DFT results

With r2SCAN shifted to the HSE06 gap, we obtain for YRhF7 [P21/c] a refractive index at 31° from [001] at a wavelength of 589 nm of 1.71, a refractive index at 589 nm for light polarized along b of 1.80 and a real part of the refractive index at 589 nm with the electric field 59° off the a axis of 1.98.
With r²SCAN, we obtain for hexagonal Mo₄GaAlC₂ [P6̄m2] a n(Mo 4d) per atom summed over filled states of 5.2, an occupied Mo 4d band center relative to the Fermi level of -3.53 eV, a n(Ga 4s) per atom summed over filled states of 1.1, an occupied Ga 4s band center relative to the Fermi level of -6.96 eV, a n(Ga 4p) per atom summed over filled states of 2.1 and an occupied Ga 4p band center relative to the Fermi level of -3.77 eV.
Calculations on Y3Al3Sn2 [Cmcm] with r²SCAN yield a resistivity–mean free path product along the worst axis of 40.5 ×10⁻¹⁶ Ω m².
Calculations on orthorhombic CaMgZn [Pbcm] with r²SCAN yield an average atomic basin volume of calcium from Bader analysis of 16.7 Å^3, an average atomic basin volume of magnesium from Bader analysis of 13.6 Å^3 and an average atomic basin volume of zinc from Bader analysis of 43.5 Å^3.
With r2SCAN+U+rVV10, we obtain for monoclinic Ag₃WBr₂Cl₆ [C2/m] a calculated energy gap of 0.00 eV.
Calculations on rhombohedral Y₂S₃ [R3̄c] with r2SCAN+rVV10 yield a mean Bader charge on yttrium atoms of 2.06 e and a mean Bader charge on sulfur atoms of -1.37 e.
Calculations on cubic Ba₂AmSnO₆ [Fm3̄m] with r²SCAN yield an energy above the hull (EAH) of 0.0 meV per atom, a cohesive energy E_c of 5.44 eV atom⁻¹, a ρ of 7.84 g/cm3 and a SOC-corrected formation energy of -2.813 eV atom⁻¹.
Calculations on Cu2PdSiSe4 [I-42m] with r²SCAN (remark: metallic, and in good metals electrons carry most of the heat) yield a bulk modulus divided by modulus of rigidity of 4.17, a longitudinal wave speed c_L of 4.16 km/s, a transverse sound velocity of 1.77 km/s, a Debye velocity of 2.01 km/s, a Debye temp. of 216 K and an amorphous limit of the lattice thermal conductivity of 0.56 W/(m K).
Calculations on orthorhombic Sc₄AsTe₃ [Cmmm] with r²SCAN yield a mean Bader charge on scandium atoms of 1.56 e, a mean Bader charge on arsenic atoms of -2.02 e and a mean Bader charge on tellurium atoms of -1.41 e.
With r2SCAN with spin–orbit coupling, we obtain for rhombohedral KCrF₆ [R3̄] a Cr orbital moment for magnetization along the c axis of -0.005 Bohr magnetons and a μ_orb of Cr (spins ∥ a) of -0.038 Bohr magnetons.
Calculations on tetragonal Li₄CoH₆ [P4/mnc] with r²SCAN yield a spectral width of the indefinite-permittivity range of 0.00 eV and a mean interband ε″ (800–2500 nm) of 7.6.
Calculations on monoclinic C₁₂H₈Br₂S [Pc] with r2SCAN+rVV10 yield a volume of 12.0 Å^3/atom. In experiments on it, the volume is 12.43 Å³/atom (100 K, diffraction).